formula & symmetry & system & method & remark & result & experiment \\
\hline
Cs2AsOF5 & #107 & - & r2SCAN+D3(BJ)-ATM & doubtful & orientationally averaged effective hole mass (harmonic average) 3.336 m_e & - \\
KLaIn2I6 & #146 & - & PET-OMAD-S+D3(BJ) (machine-learned potential) & doubtful: it relaxed to a cell whose proportions differ from the given one's by over 8% & second-order elastic constant C11 16.66 GPa; second-order elastic constant C12 22.99 GPa; second-order elastic constant C13 13.36 GPa; second-order elastic constant C33 12.93 GPa; second-order elastic constant C44 1.60 GPa & - \\
Pd2SSe & P-4m2 & - & rSCAN & doubtful: it includes the strain energy of another functional's geometry & formation energy per atom -0.4 eV per atom & - \\
Al2B3N4As & #44 & - & r2SCAN meta-GGA & - & transverse elastic wave velocity in the polycrystal 6.601 km s⁻¹; Debye temperature derived from elastic moduli 1039 K & - \\
Fr2AgInCl6 & #225 & - & DFT (PBEsol) & - & electron band mass 0.26 m_e & - \\
K2PbHfTe4 & #10 & - & DFT (PBEsol) & - & lowest zone-centre optic mode frequency (negative when imaginary) 34.79 1/cm & - \\
In2Ga5Sb7 & #160 & - & HSE06 hybrid DFT & - & calculated minimum direct band gap 0.311 eV & - \\
bcc Ta & - & -1% (111) biaxial strain & r2SCAN meta-GGA & - & in-plane ρ0 × λ (⊥ c) 4.311 10⁻¹⁶ Ω m²; bulk resistivity × MFP, c direction 4.262 10⁻¹⁶ Ω m²; E_strained − E_unstrained 3.069 meV atom⁻¹; average of the two in-plane principal stresses (tension taken as positive) -2.969 GPa & - \\
Cd2C & #225 & - & DFT (PBEsol) & - & cell volume per atom 16 A^3/atom & - \\
Ta4CoSi & #97 & - & r2SCAN meta-GGA & - & basal-plane ρe-ph at 300 K 83.37 μΩ-cm; phonon-limited electrical resistivity ρc at 300 K 70.36 μΩ-cm; EPC constant λ 0.667; mean free path of electrons at 300 K 1.940 nm & Ta4CoSi (P4/mcc): electron–phonon coupling constant 0.51 (polycrystal, by McMillan's formula, inverted McMillan equation from Tc and calorimetric Debye temperature) \\
ordered MgLaAgSi1.5Ge0.5 & #5 & - & vdW-DF2 & - & D(E) averaged from about 0.2 eV below to about 0.2 eV above EF 0.531 states/eV per atom & - \\
RuRh4Al5 & #123 & - & MACE-MPA-0 (machine-learned potential) & - & bulk modulus 203 GPa & - \\